First-principles data

As measured, Mn (body-centered tetragonal, I4/mmm) has a = 3.023, c = 2.92 Å (film, pseudomorphic on V(001), up to 15 A thick). As measured, Mn (cubic) has a density of 7.47 g/cm³ (293 K). At the PBE level, Mn (I4/mmm, tetragonal) shows a ρ_calc of 7.942 g/cm³, an average nearest-neighbor distance of 2.511 Å, an a-axis length of 2.580 Å, a cell length c of 3.452 Å and a ⟨dNN⟩ (Mn site, 12-fold coordination) of 2.534 Å. At the PBEsol level, ZrSi4C5 (I-4, tetragonal) shows a ρ_calc of 3.855 g/cm³, an average nearest-neighbor distance of 1.917 Å, an a-axis length of 7.073 Å, a cell length c of 4.540 Å and a ⟨dNN⟩ (Zr site, 4-fold coordination) of 2.161 Å. At the PBEsol level, intermetallic WCr7 (P2/m, monoclinic) shows a ρ_calc of 9.630 g/cm³, an average nearest-neighbor distance of 2.425 Å, an a-axis length of 2.513 Å, a lattice parameter b of 8.049 Å, a cell length c of 4.742 Å and a conventional-cell β of 100.0 °. In the lab, NbAs (I41md) shows a density of 7.93 g/cm³ (tetragonal) and a = 3.454, c = 11.684 Å (tetragonal, powder, 300 K, synchrotron XRD). According to LDA, NbAs (niobium arsenide) (I4_1md, tetragonal) has a ρ_calc of 8.246 g/cm³, an average nearest-neighbor distance of 2.591 Å, an a-axis length of 3.423 Å, a cell length c of 11.54 Å and a ⟨dNN⟩ (Nb site, 6-fold coordination) of 2.594 Å.